First-principles data

BiRhRuO6 (P42nm, no. 102)
functional: r2SCAN meta-GGA
volume: 11.8 Å³ per atom

Rb3Ac3ThSe8 (R-3m, no. 166)
functional: r2SCAN+rVV10
volume: 37.6 Å³ per atom

La6Ir3Se (P21/m, no. 11)
functional: r2SCAN meta-GGA
volume: 30.0 Å³ per atom

SrLa2Sn2 (P4/mbm, no. 127)
functional: r2SCAN meta-GGA
volume: 34.4 Å³ per atom

RbKAu4As2 (I-4, no. 82)
functional: r2SCAN+rVV10
volume: 31.7 Å³ per atom

Y3ZrAl8 (R3m, no. 160)
functional: r2SCAN meta-GGA
volume: 19.5 Å³ per atom

ZrCo4Pd (F-43m, no. 216)
functional: r2SCAN meta-GGA
volume: 13.1 Å³ per atom

C14H13NO7 (P21, no. 4)
functional: r2SCAN+rVV10
volume: 9.3 Å³ per atom

Ca6IrPt (P-31c, no. 163)
functional: r2SCAN meta-GGA
volume: 34.0 Å³ per atom

PtGe (C2/m, no. 12)
functional: r2SCAN meta-GGA
volume: 17.0 Å³ per atom
measured: PtGe (Pnma): volume 16.14 Å³/atom (diffraction)

MnNi5Zn6 (Immm, no. 71)
functional: r2SCAN meta-GGA
volume: 12.0 Å³ per atom

Tb3Ru2Ge3 (Cmcm, no. 63)
functional: r2SCAN meta-GGA
volume: 20.1 Å³ per atom

LiPdRhF6 (P-31c, no. 163)
functional: r2SCAN meta-GGA
volume: 11.8 Å³ per atom

Ca2Mg5Ag4 (Fmmm)
functional: r2SCAN meta-GGA
volume: 23.5 Å³ per atom

Co(N2H5)2(SO4)2 (P-1, no. 2)
functional: r2SCAN+U+rVV10
volume: 8.4 Å³ per atom

La2PdPt4Ga3 (P-4m2)
functional: r2SCAN meta-GGA
volume: 19.4 Å³ per atom